## YRu2GeSi in I4mm
r²SCAN results
mean atomic volume: 17.1 Å³ per atom

## Ni2 Sb2 Sr1 in #129
r²SCAN results
mean atomic volume: 20.6 Å³ per atom

## χ-phase Zr5Re24
r²SCAN results
mean atomic volume: 15.9 Å³ per atom
lab value: volume = 15.47 Å³/atom (diffraction)

## As1 Br5 Rb2 in #107
r²SCAN+rVV10 results
mean atomic volume: 35.2 Å³ per atom

## Mn1 O2 Se2 Y2 in #36
r²SCAN results
mean atomic volume: 18.4 Å³ per atom

## Pu3 Rb2 Se6 in #12
r²SCAN+rVV10 results
mean atomic volume: 33.8 Å³ per atom

## Cr1 S2 Sn1 in #11
r²SCAN+rVV10 results
mean atomic volume: 20.5 Å³ per atom

## N6 O1 P4 in #7
r²SCAN results
mean atomic volume: 12.9 Å³ per atom

## Al2 Au2 Zr1 in #129
r²SCAN results
mean atomic volume: 18.1 Å³ per atom

## Br12 Pt1 Y7 in #148
r²SCAN+rVV10 results
mean atomic volume: 30.6 Å³ per atom

## Ni2 O8 Sr1 V2 in #148
r²SCAN+U results
mean atomic volume: 11.9 Å³ per atom
lab value: Ni2 O8 Sr1 V2 (I41cd): volume = 11.84 Å³/atom (diffraction)

## K1 Ni1 Pa1 S4 in #2
r²SCAN results
mean atomic volume: 24.5 Å³ per atom

## C20H24Cl4N6Zn2 in #2
r²SCAN+rVV10 results
mean atomic volume: 10.9 Å³ per atom

## YCoZn4 in Pmma
r²SCAN results
mean atomic volume: 16.2 Å³ per atom

## Al9 Mn2 in #14
r²SCAN results
mean atomic volume: 15.4 Å³ per atom

## Tl2CePuSe4 in P2/m
r²SCAN+rVV10 results
mean atomic volume: 30.4 Å³ per atom